Computed values

[DFT-r2SCAN] MoAl5B2C2 [P3m1, #156]: density = 3.75 g/cm³, energy above competing phases = 162 meV/atom, cohesive energy = 5.24 eV/atom, states at Fermi level = 0.22 per eV per atom
[r2SCAN+rVV10] CsKSn2O3 [R32, #155]: net moment = 0.0 μB/atom
[DFT-r2SCAN] Na2FeGeS4 [I-42m, #121]: net moment = 0.0 μB/atom
[DFT-r2SCAN] LiSc2Be3Si3 [P63/mcm, #193]: volume = 15 Å³/atom
[DFT-r2SCAN] Li2PtAs2 [P-3m1, #164]: volume = 17 Å³/atom
[DFT-r2SCAN] CaLuScO4 [Pmc21, #26]: density = 6.16 g/cm³, energy above competing phases = 28 meV/atom, cohesive energy = 6.77 eV/atom
[DFT-HSE06] cadmium arsenide (Cd3As2) [Pn-3m, #224]: calculated band gap = 0.0 eV; vs observed: Cd3As2 (I41/acd): optical gap = 0.08 eV (5 K, infrared reflectivity)
[DFT-r2SCAN] BaPd2As2 [P4/nmm, #129]: bulk modulus = 85 GPa